DFT results

antifluorite dimagnesium germanide | HSEsol | computed largest eigenvalue gap in the neighborhood of the Fermi level: 0.511 eV | computed HOMO-LUMO gap: 0.511 eV; vs experiment: band gap 0.54 eV (antifluorite, 298 K)
Au3AsS3 (R3c), Zn substituting for As, 1 in 4 | PBEsol | computed largest eigenvalue gap in the neighborhood of the Fermi level: 0.931 eV | computed HOMO-LUMO gap: 0.000 eV
GeSi2N4 (Pm), In substituting for Ge (In_Ge) (site 2 of 2), sublattice concentration 1/4 | PBE (remark: doubtful: the moment doesn't fit the electron count, so bands are partly filled on this k-mesh) | computed largest eigenvalue gap in the neighborhood of the Fermi level: 3.312 eV | computed HOMO-LUMO gap: 0.000 eV
MgZnO2 (R-3m), neutral Mg on the Zn site (Mg_Zn), supercell of 28 atoms | PBE | computed largest eigenvalue gap in the neighborhood of the Fermi level: 2.540 eV | computed HOMO-LUMO gap: 2.540 eV; vs experiment: MgZnO2 (alloy, P63mc): band gap 4.5 eV (film)
Ga4P3As (Amm2), neutral P vacancy (V_P) (site 1 of 2), supercell of 32 atoms | r2SCAN+D3(BJ) | computed largest eigenvalue gap in the neighborhood of the Fermi level: 0.563 eV | computed HOMO-LUMO gap: 0.000 eV; vs experiment: GaP0.75As0.25 (alloy, F-43m): band gap 2.12 eV (300 K, indirect, single-crystal epitaxial film, optical measurement)
Ga2AlN3 (P3m1) | HSE06@PBE | computed largest eigenvalue gap in the neighborhood of the Fermi level: 3.704 eV | computed HOMO-LUMO gap: 3.704 eV; vs experiment: Ga2AlN3 (alloy, P63mc): band gap 4.09 eV (film, photoluminescence peak)
CdMnTi2O6 (Pc), Al substituting for Cd (Al_Cd), sublattice concentration 1/4 | r2SCAN (remark: not the ground state; doubtful: the moment doesn't fit the electron count, so bands are partly filled on this k-mesh) | computed largest eigenvalue gap in the neighborhood of the Fermi level: 1.227 eV | computed HOMO-LUMO gap: 0.000 eV
hafnium zirconate (Pc), neutral O vacancy (V_O) (site 2 of 4), supercell of 24 atoms | HSE06@PBE | computed largest eigenvalue gap in the neighborhood of the Fermi level: 3.069 eV | computed HOMO-LUMO gap: 2.150 eV
SnSi7C8 (R3m) | HSEsol | computed largest eigenvalue gap in the neighborhood of the Fermi level: 1.121 eV | computed HOMO-LUMO gap: 1.121 eV
HfZr2TiO8 (Cmm2), neutral Ti on the Zr site (Ti_Zr) (site 1 of 2), supercell of 24 atoms | r2SCAN | computed largest eigenvalue gap in the neighborhood of the Fermi level: 2.862 eV | computed HOMO-LUMO gap: 2.862 eV
Mo4SSe7 (P3m1), As substituting for Se (As_Se) (site 7 of 7), sublattice concentration 1/21 | GFN1-xTB (tight binding) (remark: doubtful: it relaxed to a cell whose proportions differ from the given one's by over 8%) | computed largest eigenvalue gap in the neighborhood of the Fermi level: 0.336 eV | computed HOMO-LUMO gap: 0.000 eV
MgZnTe2 (P3m1), neutral Te on the Zn site (Te_Zn), supercell of 36 atoms | HSE06@PBE | computed largest eigenvalue gap in the neighborhood of the Fermi level: 1.435 eV | computed HOMO-LUMO gap: 1.435 eV
GeSiN2O (Cc) | LDA | computed largest eigenvalue gap in the neighborhood of the Fermi level: 3.956 eV | computed HOMO-LUMO gap: 3.956 eV
W4Se7Te (P3m1), neutral Se vacancy (V_Se) (site 6 of 7), supercell of 36 atoms | HSE06@PBE | computed largest eigenvalue gap in the neighborhood of the Fermi level: 0.960 eV | computed HOMO-LUMO gap: 0.960 eV
Mg3ZnO4 (Pm-3m) | HSE06@PBE | computed largest eigenvalue gap in the neighborhood of the Fermi level: 4.202 eV | computed HOMO-LUMO gap: 4.202 eV
delafossite CuAlO2 (R-3m), Cd substituting for Cu, 1 in 7 | r2SCAN | computed largest eigenvalue gap in the neighborhood of the Fermi level: 1.294 eV | computed HOMO-LUMO gap: 0.000 eV
Sn2GeSiO8 (C2), neutral Li at an interstitial site (Li_i), supercell of 24 atoms | LAK | computed largest eigenvalue gap in the neighborhood of the Fermi level: 2.711 eV | computed HOMO-LUMO gap: 0.000 eV
Cs2LiCl3 (P2_1/m) | HSE06@PBE | computed largest eigenvalue gap in the neighborhood of the Fermi level: 6.401 eV | computed HOMO-LUMO gap: 6.401 eV
GeSiO4 (I-4), neutral Si vacancy (V_Si), supercell of 30 atoms | PBE | computed largest eigenvalue gap in the neighborhood of the Fermi level: 3.112 eV | computed HOMO-LUMO gap: 3.112 eV
In2GaN3 (P3m1), neutral In vacancy (V_In) (site 3 of 4), supercell of 36 atoms | HSE06 (remark: doubtful) | computed largest eigenvalue gap in the neighborhood of the Fermi level: 0.423 eV | net μ_spin per cell: 3 μB
ScInYN3 (P-3m1), C substituting for N (C_N) (next to 6 In), x_C = 5.56% | HSE06 (remark: doubtful: a missing or small moment may come from starting with too little spin, or none) | computed largest eigenvalue gap in the neighborhood of the Fermi level: 1.174 eV | computed HOMO-LUMO gap: 0.000 eV | net μ_spin per cell: 0.000 μB | highest spin moment of any atom: 0.000 μB
Zn6S5Se (P3m1), As substituting for S (As_S) (site 1 of 5), x_As = 6.67% | PBEsol | computed largest eigenvalue gap in the neighborhood of the Fermi level: 1.505 eV | computed HOMO-LUMO gap: 0.000 eV
SnSiC2 (P3m1) | PBEsol | computed largest eigenvalue gap in the neighborhood of the Fermi level: 0.922 eV | computed HOMO-LUMO gap: 0.922 eV
GeSi2O6 (C2), Bi substituting for Ge (Bi_Ge), sublattice concentration 1/4 | HSE06 | computed largest eigenvalue gap in the neighborhood of the Fermi level: 3.481 eV | computed HOMO-LUMO gap: 1.681 eV | net μ_spin per cell: 1 μB | highest spin moment of any atom: 0.173 μB